Calculated properties

## S2Se6Te2Zr5 in P3m1
optB88-vdW results
remark: doubtful: it includes the strain energy of another functional's geometry
formation energy: -1.4 eV/atom

## BaF6V in R-3m
HSE results
lowest optical phonon at the zone centre (negative if imaginary): -627.5 cm⁻¹

## α-AlC2Ti3
GGA-PBEsol results
density of states within about 0.4 eV of the Fermi level: 0.319 states/eV per atom

## AgCl6CsFrGa in F-43m
N12-SX results
calculated smallest direct gap: 2.187 eV

## BaF4Pb in P4/mmm
GGA-PBEsol results
volume: 18 Å³/atom

## Zn2CdHgS3Se in Amm2, +2.25% biaxial strain in the (100) plane
LDA results
lowest optical phonon at the zone centre (negative if imaginary): 30.02 cm⁻¹

## GeSi in Pmma, +3% biaxial strain in the (010) plane
PET-OMat-S (machine-learned potential) results
volume: 23 Å³/atom

## FeIn2Si in P6_3/mmc
HSE results
remark: doubtful: it relaxed to a cell whose proportions differ from the given one's by over 8%
formation energy: 0.3 eV/atom

## HfInTiZn in P4mm
r²SCAN results
remark: without LO-TO splitting
highest zone-center phonon: 225 cm-1

## PbS2Sn4Te4Zn in Cm
GGA-PBEsol results
bulk modulus: 26 GPa

## CdCsNaS2 in I-4m2
r²SCAN results
lattice constant a: 4.427 Å
lattice constant c: 14.34 Å
density: 3.929 g/cm³
mean distance to the nearest neighbour: 2.874 Å

## cubic BaZrO3 in Pm-3m, -1% uniaxial strain along [001]
GGA-PBEsol results
remark: without LO-TO splitting
highest zone-center phonon: 537 cm-1
measured: unstrained BaZrO3 (cubic perovskite, Pm-3m): highest zone-centre phonon 520 cm⁻¹ (ceramic, IR spectroscopy)

## In3Zr in I4/mmm, -1.2% biaxial strain in the (001) plane
HSEsol results
volume: 21 Å³/atom

## Bi2Ga4GeSe in I-42m
r²SCAN results
formation energy: -0.1 eV/atom

## GaNi2Y2 in Immm, +1.5% biaxial strain in the (001) plane
HSE results
remark: without LO-TO splitting
highest zone-center phonon: 186 cm-1

## iron metagermanate (FeGeO3) in Pmma, on the lattice of CuGeO3
r2SCAN+rVV10 results
remark: without LO-TO splitting
highest zone-center phonon: 794 cm-1

## Al9Mo2W in Fmmm
HISS results
volume: 15 Å³/atom

## tantalum mononitride (TaN) in P-62m
r²SCAN results
remark: without LO-TO splitting
highest zone-center phonon: 696 cm-1

## Ga3BP4 in P-4m2, +2.25% biaxial strain in the (001) plane
rSCAN results
energy relative to the unstrained cell: 10.07 meV/atom
mean in-plane stress, positive in tension: 3.826 GPa

## W2Mo2Al3Pt in Cmm2
GGA-PBEsol results
formation energy: -0.1 eV/atom

## AlSr5 in R32, on the lattice of Sr5Mg
r²SCAN results
mean distance to the nearest neighbour: 4.057 Å
mean distance from the Al site to its 12 nearest neighbours: 4.111 Å

## GeNbNi in P4/nmm
HSE results
volume: 14 Å³/atom

## AsHgInSe in R3m
GGA-PBEsol results
remark: without LO-TO splitting
highest zone-center phonon: 215 cm-1

## MgO2 in Pa-3, -3% biaxial strain in the (001) plane, other dimensions held
r2SCAN+rVV10 results
energy relative to the unstrained cell: 21.99 meV/atom
mean in-plane stress, positive in tension: -12.87 GPa

## HfNiP in P-6m2, +1.2% biaxial strain in the (0001) plane
PET-OMAD-S (machine-learned potential) results
energy relative to the unstrained cell: 4.409 meV/atom
mean in-plane stress, positive in tension: 4.221 GPa

## GeN4SiZn2 in I-42m, -2% uniaxial strain along [001]
r²SCAN results
volume: 11 Å³/atom

## MgNbPt2 in P4/mmm
PET-OMat-S (machine-learned potential) results
bulk modulus: 158 GPa

## hafnium mononitride (HfN) in P6_3/mmc
HSE results
density of states within about 0.2 eV of the Fermi level: 0.191 states/eV per atom
mean Fermi velocity: 9.028 10⁵ m/s

## Ca3MgSe4 in Pm-3m
r²SCAN results
calculated band gap: 1.8 eV

## Nb6PdPt in Pm-3
LDA results
volume: 17 Å³/atom

## O6PtSrTe in P312, -4.5% biaxial strain in the (0001) plane
r2SCAN+D3(BJ) results
volume: 13 Å³/atom

## Na3S3SeTa in Cm
GGA-PBEsol results
mean electronic relative permittivity: 3.600
long-wavelength refractive index (mean over directions): 1.897